1. indium nitride (space group F-43m), ε_biax = -1% in the (001) plane: PBE+D3(BJ) (remark: without LO-TO splitting) highest zone-center phonon frequency 462 cm-1; vs measured: InN (F-43m): highest zone-centre phonon = 457 cm⁻¹ (film, Raman scattering)
2. Ge₇Si (space group P3m1), ε_biax = +1% in the (0001) plane: DFT (PBEsol) (remark: without LO-TO splitting) highest zone-center phonon frequency 382 cm-1
3. CsCl-type ruthenium aluminide, ε_biax = +2% in the (111) plane: CHGNet 0.3.0 (machine-learned potential) (remark: without LO-TO splitting) highest zone-center phonon frequency 196 cm-1
4. Sc₂GaAlO₆ (scandium gallium aluminum oxide) (space group R3): SevenNet-0+D3(BJ) (machine-learned potential) (remark: without LO-TO splitting) highest zone-center phonon frequency 666 cm-1
5. Cd₂SSe (space group R3m), (0001)-plane biaxial strain: +1.5%, cell clamped out of plane: SevenNet-0+D3(BJ) (machine-learned potential) (remark: without LO-TO splitting) highest zone-center phonon frequency 246 cm-1
6. CdZnCl₄ (cadmium zinc chloride), atomically thin sheet, biaxial in-plane strain ε = +2%: DFT (PBE) (remark: without LO-TO splitting) highest zone-center phonon frequency 234 cm-1
7. Hf₂SSe₃ (space group P3m1), ε_biax = +2% in the (0001) plane: r²SCAN+rVV10 (remark: without LO-TO splitting) highest zone-center phonon frequency 294 cm-1
8. SrSn3 (space group Pm-3m): r2SCAN meta-GGA (remark: without LO-TO splitting) highest zone-center phonon frequency 148 cm-1
9. SrCaRu₂O₆ (strontium calcium ruthenium oxide) (space group P4/mmm): MACE-MPA-0 (machine-learned potential) (remark: without LO-TO splitting) highest zone-center phonon frequency 679 cm-1
10. CrTeMoO9 (space group Amm2): MACE-MPA-0 (machine-learned potential) (remark: without LO-TO splitting) highest zone-center phonon frequency 822 cm-1
11. tungsten diselenide, atomically thin sheet: PET-OMat-S (machine-learned potential) (remark: without LO-TO splitting) highest zone-center phonon frequency 300 cm-1
12. CuAu-I ordered InGaAs₂ (space group P-4m2), ε = +3% along [110], all other strain components zero: DFT (PBEsol) (remark: without LO-TO splitting) highest zone-center phonon frequency 228 cm-1
13. wurtzite gallium antimonide, uniaxial strain ∥ [11-20]: -2.4%: r2SCAN meta-GGA (remark: without LO-TO splitting) highest zone-center phonon frequency 232 cm-1; vs measured: unstrained GaSb (zinc blende, F-43m): highest zone-centre phonon = 225.6 cm⁻¹ (Raman scattering)
14. YCuOS (space group Pmm2), ε_biax = +2.4% in the (001) plane: DFT (PBEsol) (remark: without LO-TO splitting) highest zone-center phonon frequency 422 cm-1
15. AlSc2N3 (space group P-3m1): PET-OMat-S+D3(BJ) (machine-learned potential) (remark: without LO-TO splitting) highest zone-center phonon frequency 707 cm-1
16. PtAs2 (space group Pa-3): r2SCAN meta-GGA (remark: without LO-TO splitting) highest zone-center phonon frequency 288 cm-1
17. AgAl7 (space group P-6m2): EAM (force field) (remark: without LO-TO splitting) highest zone-center phonon frequency 273 cm-1
18. MgZnSSe (space group P3m1): DFT (PBEsol) (remark: without LO-TO splitting) highest zone-center phonon frequency 346 cm-1
19. Cu3Au-type PdCu₃, (111)-plane biaxial strain: +2%, cell clamped out of plane: MEAM (force field) (remark: without LO-TO splitting) highest zone-center phonon frequency 191 cm-1
20. CaPb₃S₂Se₂ (space group R-3m): PET-OMAD-S (machine-learned potential) (remark: without LO-TO splitting) highest zone-center phonon frequency 229 cm-1
21. D022 NbGa₃: DFT (PBE) (remark: without LO-TO splitting) highest zone-center phonon frequency 233 cm-1
22. TiGeO₄ (space group F-43m), P = 4.5 GPa: BLYP (remark: without LO-TO splitting) highest zone-center phonon frequency 1048 cm-1
23. Co2PdSi6 (space group I4/mmm): SevenNet-0 (machine-learned potential) (remark: without LO-TO splitting) highest zone-center phonon frequency 382 cm-1
24. Sn₂GeSe₆, atomically thin sheet, biaxial in-plane strain ε = +3%: PET-OMat-S (machine-learned potential) (remark: without LO-TO splitting) highest zone-center phonon frequency 250 cm-1